Task: estimate the r2SCAN meta-GGA result for SrTiSb2 (space group R-3m).
Answer: density of states within about 0.2 eV of the Fermi level 0.310 states/eV per atom and mean Fermi velocity 4.300 10⁵ m/s

Q: What does HSE06 hybrid DFT give for Ba2CoNNa (space group P4/mmm, #123)?
A: The calculated band gap is 0.00 eV.

Task: estimate the vdW-DF-cx result for the (110) face of AuBiSn (space group F-43m, #216) (12.1 Å thick film).
Answer: work function 4.29 eV

Task: estimate the DFT (PBEsol) result for a Cu_Ru center (site 1 of 4) in Ir3Ru7 (space group P-6m2, #187) (dopant: Cu, 4.76%).
Answer: density of states within about 0.4 eV of the Fermi level 0.887 states/eV per atom

Task: estimate the DFT (PBEsol) result for the (110) surface of Mn4CoAl5 (space group P4/mmm) (5.8 Å film).
Answer: net moment 1.11 μB per atom

Q: What does DFT (PBEsol) give for the (010) face of lead(IV) oxide (PbO2) (space group Pnnm, #58) (12.5 Å thick film)?
A: The mean distance to the nearest neighbour is 2.152 Å, the distance between the film's outermost nuclei is 12.18 Å and the shortest distance between two atoms is 2.126 Å.

Q: What does DFT-LDA give for a neutral Ni-on-Ti antisite in TiCo2NiSi2 (space group Pmn21) (24-atom cell)?
A: The density of states within about 0.4 eV of the Fermi level is 0.727 states/eV per atom.

Task: estimate the PBEsol+DMFT result for a Zn_Fe center in Fe3Mg2P (space group R-3m, #166) (1/12 substitution) (remark: not the ground state).
Answer: largest lasting moment of a d shell in the paramagnet 1.523 μB and largest instantaneous moment of a d shell 2.161 μB

Task: estimate the DFT (PBEsol) result for Be2PbSb4Sn (space group I-4, #82).
Answer: density of states within about 0.4 eV of the Fermi level 0.139 states/eV per atom and energy of mixing from BeSnSb2 and BePbSb2 in the I-42d structure 0.816 meV/atom

Task: estimate the optB86b-vdW result for BaGaSb3Sn (space group P21/m, #11).
Answer: density of states within about 0.4 eV of the Fermi level 0.241 states/eV per atom

Q: What does HISS give for the (010) face of SeTeZn2 (space group Cm, #8) (6.2 Å thick film)?
A: The calculated band gap is 2.93 eV.
When bulk ZnSe0.5Te0.5 (alloy, F-43m) is measured, the band gap is 2.3 eV.

Q: What does HSE06 hybrid DFT give for a Hg_Ga center (site 2 of 2) in AlAs6Ga3In2 (space group P-4m2, #115) (1/6 substitution) (remark: doubtful: it includes the strain energy of another functional's geometry)?
A: The substitution energy is 1.75 eV.

Q: What does HSEsol give for the (11-20) face of calcium zinc oxysulfide (CaZnOS) (space group P63mc, #186) (5.6 Å thick film)?
A: The calculated band gap is 3.74 eV.
As measured, CaZnOS (P63mc) has an optical gap of 4.5 eV (the peak of the host exciton's band, not its onset, at 10 K, by luminescence excitation spectroscopy, on a powder).

Q: What does MS-PBEl give for a B_N center (next to 6 Ta) in CN2NbTa2 (space group P3m1, #156) (1/8 substitution)?
A: The substitution energy is 3.15 eV.

Q: What does r2SCAN meta-GGA give for the (110) face of scandium niobate (ScNbO4) (space group C2/c, #15) (9.0 Å thick film)?
A: The calculated smallest direct gap is 3.607 eV.
In the lab, bulk ScNbO4 (monoclinic wolframite-type, P2/c) shows a band gap of 4.8 eV (powder, UV-vis diffuse reflectance).

Task: estimate the SCAN+rVV10 result for a Hf_Sr center (14-fold site) in PdSr3 (space group Cmcm, #63) (1/18 substitution) (remark: doubtful: it includes the strain energy of another functional's geometry).
Answer: substitution energy 1.83 eV